Computed values

formula; symmetry; case; functional; remark; result; measured
monoclinic W3MoTe7Se; Pm; -; DFT-r2SCAN; -; density of states within about 0.4 eV of the Fermi level 0.253 states/eV per atom; -
orthorhombic Li2GeO3; Cmc21; (110) facet, 4.8-Å-thick slab; DFT-PBE; -; electron affinity 2.45 eV; -
monoclinic Mg2Cd2HgTeSe4; C2; (100) facet, 19.4-Å-thick slab; optB88-vdW; doubtful: the cells may differ in a second way, such as a distortion that only some of them made, so their differences needn't come from the stated change; ionization potential 5.67 eV; -
L11 NiCu; R-3m; Au substituting for Cu, 12.5% Au; DFT-PBEsol; -; density of states within about 0.4 eV of the Fermi level 1.205 states/eV per atom; -
rhombohedral HfTaC2; R-3m; Sc substituting for Ta (ScTa), 25% Sc doping; optB88-vdW; -; density of states within about 0.4 eV of the Fermi level 0.205 states/eV per atom; -
monoclinic LiAgTa2Te6; C2/m; (010) facet, 5.5-Å-thick slab; DFT-PBE; -; ionization potential 4.45 eV; -
hexagonal InTe; P63/mmc; atomically thin sheet, number of layers: 1; DFT-HSE06; -; computed smallest direct gap 2.324 eV; InTe (P63/mmc): band gap = 2.1 eV (film, 1 layer, scanning tunnelling spectroscopy)
monoclinic Sn2SiGe3; Cm; (010) facet, 8.4-Å-thick slab passivated with hydrogen; DFT-HSE06; -; ionization potential 4.91 eV; -
monoclinic Al2B3N5; C2; neutral vacant B site (VB) (site 2 of 2), 30-atom simulation cell; DFT-PBEsol; -; "mean outward shift of the defect site's first shell of neighbours 0.213 Å; largest shift of a host atom 0.269 Å"; -
rhombohedral Mg2AsI; R3m; (11-20) facet, 6.7-Å-thick slab; PBE+D3; -; ionization potential 4.97 eV; -
monoclinic In4Al2P3As3; Cm; -; DFT (LDA); -; volume 24.7 Å³ per atom; -
monoclinic Ti3Ta2NbC6; P2/m; -; DFT-PBE; -; density of states within about 0.4 eV of the Fermi level 0.295 states/eV per atom; -
BaHCl; -; (100) film, about 9 Å thick, with Sr for the outermost Ba; PBE+D3(BJ); -; ionization potential 5.63 eV; -
trigonal PbSiGe2; P3m1; (11-20) facet, 4.1-Å-thick slab; DFT-PBEsol; -; work function 4.50 eV; -
hexagonal FeSb; P63/mmc; (11-20) facet, 8.0-Å-thick slab; DFT-PBEsol; -; "density of states within about 0.2 eV of the Fermi level 1.410 states/eV per atom; spin polarisation near the Fermi level -62.72 %; largest spin moment on one atom 2.473 μB"; -
orthorhombic CrO3; Ama2; N substituting for O (NO) (site 2 of 3), 16.7% N doping; vdW-DF-cx+U; -; "net spin moment of the cell 1 μB; largest spin moment on one atom 0.639 μB"; -